Experiment gives MoSrO4 (I41/a) a volume of 14.55 Å³/atom (diffraction). Calculations on tetragonal MoSrO4 with r²SCAN+U yield an atomic volume of 14.6 A^3/atom.
Calculations on Mg4Zr15O34 (space group P-1) with DFT-r2SCAN yield a ρ of 5.43 g/cm^3, a decomposition energy (negative if stable) of 68 meV per atom and a cohesive energy (E_coh) of 7.11 eV per atom.
In experiments on InSe (phase not stated), the band gap is 1.2 eV (direct, bulk). Calculations on orthorhombic InSe (space group #62) with DD-RSH-CAM with spin-orbit coupling yield a theoretical VBM–CBM gap of 2.14 eV.
Calculations on trigonal W4B4Se11S (space group #164) with r²SCAN+rVV10 yield a ΔEf of -0.47 eV per atom.
Calculations on orthorhombic W2Cu4BiTlO12 (space group #19) (temperature: 300) with Boltzmann equation in PET-OMat, on a structure that the potential relaxed and DFT didn't yield a mean lattice thermal conductivity κL at 300 K (BTE, machine learning potential) of 0.84 W/(m·K), a maximum directional lattice thermal conductivity κ_lat at T = 300 K (BTE with MLIP force constants) of 1.03 W/(m·K), a MLIP-BTE phonon thermal conductivity at 300 K, minimised over all directions of 0.56 W/(m·K), a ratio of κL along the most conductive direction to that along the least conductive at 300 K (Boltzmann transport, ML interatomic potential) of 1.84, a directionally averaged lattice thermal conductivity κL of the isotopically pure crystal at 300 K from the phonon BTE with an ML potential of 0.84 W/(m·K) and an average phonon broadening relative to mode frequency at 300 K from the BTE with a machine-learning force field of 3.43 %.
Calculations on hexagonal Re4VN3 (space group #194) with DFT-r2SCAN yield an atomic volume of 10.8 A^3/atom.
Calculations on rhombohedral Y2CTe (space group #166) with r²SCAN+rVV10 yield a magnetic moment per atom of 0.00 μB/atom.
Calculations on hexagonal MoTi2C2N (space group #194) (spin-orbit: if heavy) with linear response in r²SCAN yield a dimensionless e-ph coupling constant of 0.93.
Calculations on rhombohedral Al4GaZn3 (space group #166) with DFT-r2SCAN yield a ΔEf of 0.04 eV per atom.
With DFT-r2SCAN, we obtain for Ba4Sr3LaPt2 (space group C2) a ΔEf of -0.46 eV per atom.
Calculations on CdI2-type GeI2 (space group P-3m1) with HSE06, on the structure from r²SCAN+rVV10 yield a high-frequency dielectric constant (HSE06) of 7.03.
With DFT-r2SCAN, we obtain for the (011) facet of orthorhombic CuGe2P3 (space group #44) a surface formation energy of 0.84 J m-2.
Calculations on hexagonal K3BSe3 (space group #176) with DFT-r2SCAN yield a magnetic moment per atom of 0.00 μB/atom.
Calculations on Nb5MoB12 (space group P6/mmm) with DFT-r2SCAN yield an atomic volume of 9.1 A^3/atom.
Calculations on cubic LiSbSe2 (space group #227) with r²SCAN+rVV10 yield a magnetic moment per atom of 0.00 μB/atom.
Calculations on triclinic ScYSi2O4N2 (space group #2) with DFT-r2SCAN yield a shear modulus of elasticity of 72 GPa and an E of 183 GPa.
With DFT-r2SCAN, we obtain for rhombohedral Dy6TeO12 (space group #148) a shear modulus of elasticity of 77.1 GPa and an E of 199 GPa.
Calculations on orthorhombic TiRbF5 (space group #74) with r²SCAN, at 0 K, by one route yield a spontaneous polarization of 0 μC/cm².
Calculations on monoclinic RhTe2 (space group #12) with r²SCAN, from the optical spectrum yield an intraband plasma energy ħω_p of 2.30 eV.
With DFT-r2SCAN, we obtain for orthorhombic Be2Hf3Ge2 (space group #71) a shear modulus of elasticity of 112 GPa and an E of 267 GPa.
Calculations on RuCuAl3 (space group P3m1) with DFT-r2SCAN yield a bulk modulus of 136 GPa.
With r²SCAN+rVV10, we obtain for monoclinic ZnHgCuAgBr6 (space group #3) an atomic volume of 28.6 A^3/atom.
With DFT-r2SCAN, we obtain for monoclinic GaLa2N3 (space group #15) a ΔEf of -1.26 eV per atom.
Calculations on trigonal Ti4CP3 (space group #164) with DFT-r2SCAN yield a bulk modulus of 168 GPa.
Calculations on monoclinic BiLiTe2O8 (space group #15) with DFT-r2SCAN yield a bulk modulus of 88 GPa.
Experiment gives HfO2 (tetragonal, P42/nmc) a density of 10.01 g/cm³ (theoretical density). With DFT-PBEsol, we obtain for rutile HfO2 (space group P42/mnm) a ρ of 9.33 g/cm^3 and a decomposition energy (negative if stable) of 57 meV per atom.
Measurements on As2S3 (P21/c) find a volume of 23.14 Å³/atom (diffraction). Calculations on rhombohedral As2S3 (space group #161) with r²SCAN+rVV10 yield an atomic volume of 25.8 A^3/atom.
With DFT-r2SCAN, we obtain for cubic GaPdLi2 (space group #216) an atomic volume of 13.8 A^3/atom.
With DFT-PBEsol, we obtain for orthorhombic Al2NiTb (space group #63) a bulk modulus of 97 GPa.
Calculations on orthorhombic TcYB2 (space group #62) (temperature: 300) with Boltzmann equation in r²SCAN (remark: without scattering by electrons; metallic, and in good metals electrons carry most of the heat; the lattice part leaves out scattering by electrons, so may be too high) yield a directionally averaged lattice contribution to the thermal conductivity at 300 K (DFT, r2SCAN) of 35.9 W/(m·K), a r2SCAN BTE phonon thermal conductivity κph in the direction of poorest heat conduction at 300 K of 32.60 W/(m·K) and a κL anisotropy (max/min) at 300 K from the r²SCAN phonon BTE of 1.19.
Calculations on Y3Pd8Sb4 (space group Fm-3m) with DFT-r2SCAN yield an atomic volume of 19.1 A^3/atom.
Calculations on tetragonal Zr3GeO8 (space group #121) with DFT-HSE06 yield a ΔEf of -3.12 eV per atom.